First-principles data

As3Sb (Pm), -0.8% uniaxial strain along [001]
functional: DFT-PBEsol
cell parameter a: 4.153 angstrom
b lattice parameter: 3.929 angstrom
unit cell dimension c: 5.692 angstrom
mass per unit volume: 6.214 g cm⁻³
mean NN distance: 2.583 angstrom
shortest Sb–neighbor distance in the first coordination shell: 2.711 angstrom

InMo4Se8 (F-43m)
functional: DFT-PBE
remark: doubtful: it includes the strain energy of another functional's geometry
ΔE_f: -0.51 eV/atom

tetragonal BaTiO3 (P4mm), -1% biaxial strain in the (001) plane
functional: PW91
strain energy per atom: 2.159 meV atom⁻¹
average in-plane normal stress (+ tensile, − compressive): -2.680 GPa

ordered ZnCl1.5Br0.5 (P3m1)
functional: PBE+D3(BJ)
calculated lowest direct bandgap: 3.213 eV

ordered PbSe0.5Te0.5 (R-3m)
functional: DFT-HSE06
calculated bandgap energy: 0.89 eV
experiment: PbSe0.5Te0.5 (alloy, Fm-3m): band gap 0.3 eV (300 K, optical gap)

NiH2O2, two-dimensional (2D) nanosheet
functional: LDA+U
electron affinity: 1.52 eV

MgAs2TiS6 (R3)
functional: DFT-PBEsol
ΔE_f: -0.70 eV/atom

B2 AlNi
functional: AM05
longitudinal wave velocity of the polycrystalline aggregate: 6.806 km/s
transverse wave speed c_T in a polycrystalline solid: 3.627 km/s
θ_D from elastic constants: 530.2 K

B20 RuGe
functional: DFT-PBEsol
cell parameter a: 4.830 angstrom
mass per unit volume: 10.24 g cm⁻³
mean NN distance: 2.448 angstrom
experiment: a = 4.846 Å (FeSi type, x-ray diffraction)

cubic PbCsBr3 (Pm-3m)
functional: CHGNet 0.3.0+D3(BJ) (machine-learned potential)
volume per atom: 42.2 Å³/atom
experiment: volume 40.45 Å³/atom (diffraction)

YKS2 (R-3m), -1.5% biaxial strain in the (0001) plane
functional: DFT-PBE
calculated lowest direct bandgap: 2.929 eV

TiTa5C6 (C2/m), -1.2% biaxial strain in the (001) plane
functional: DFT-PBEsol
density of states within about 0.4 eV of the Fermi energy: 0.306 states/eV per atom
strain energy per atom: 6.736 meV atom⁻¹
average in-plane normal stress (+ tensile, − compressive): -8.372 GPa